First-principles data

Formula  Space group  System  Functional  Calculated smallest direct gap [eV]  observed
WSSe  P-3m1  [1-100] axis strained uniaxially by +1.2%  WC  1.644  WSSe (alloy, P63/mmc): optical gap 1.77 eV (1 layer, micro-photoluminescence peak)
GeBiScTe<sub>4</sub>  -  two-dimensional structure  WC  0.910  -
Ga<sub>5</sub>AlP<sub>2</sub>As<sub>4</sub>  R3  -  HSE06@PBE  1.609  -
BaCd<sub>2</sub>Sb<sub>2</sub>  P-3m1  fixed BaCd<sub>2</sub>As<sub>2</sub> cell  DFT (PBEsol)  0.570  -
Cu<sub>2</sub>FCl  P4/mmm  pressure: 8 GPa  r2SCAN meta-GGA  1.756  -
Ge<sub>2</sub>PtS<sub>3</sub>Se<sub>3</sub>  -  two-dimensional structure  HSE06@PBE  1.289  -
2H beta-GaSe  -  -  GW (G0W0 from PBE)  1.793  smallest direct gap 1.97 eV (powder, diffuse reflectance)
ZrGe<sub>2</sub>SiO<sub>8</sub>  C2  +3% biaxial (001) strain at constant perpendicular cell length  HSE06@PBE  6.283  -
CsKPdBr<sub>4</sub>  Pmmm  -  PW91+SOC  1.183  -
Sc3C2Br  P-3m1  on the lattice of Sc3C2Cl  GW (G0W0 from PBE)  0.921  -
ordered Ge<sub>0.25</sub>Si<sub>0.75</sub>  P3m1  +1% equibiaxial strain in (10-10)  HSE06 hybrid DFT  1.226  -
ordered Na<sub>0.5</sub>Li<sub>0.5</sub>TaO<sub>3</sub>  R3  [0001] axis strained uniaxially by +1.5%  DFT-LDA  3.170  -
Rb<sub>4</sub>TiPtBr<sub>12</sub>  P-3m1  -  HSE06 hybrid DFT  2.421  -
ordered ZnS<sub>0.75</sub>Se<sub>0.25</sub>  P3m1  +1.5% biaxial (0001) strain at constant perpendicular cell length  HSE06@PBE  2.647  -
MgZn<sub>2</sub>O<sub>3</sub>  C2/m  +1.5% biaxial (001) strain at constant perpendicular cell length  DFT (PBEsol)  1.386  MgZn2O3 (alloy, P63mc): band gap 3.99 eV (film, optical transmission)
Ga<sub>5</sub>AlP<sub>6</sub>  Cm  -  HSE06@PBE  2.237  -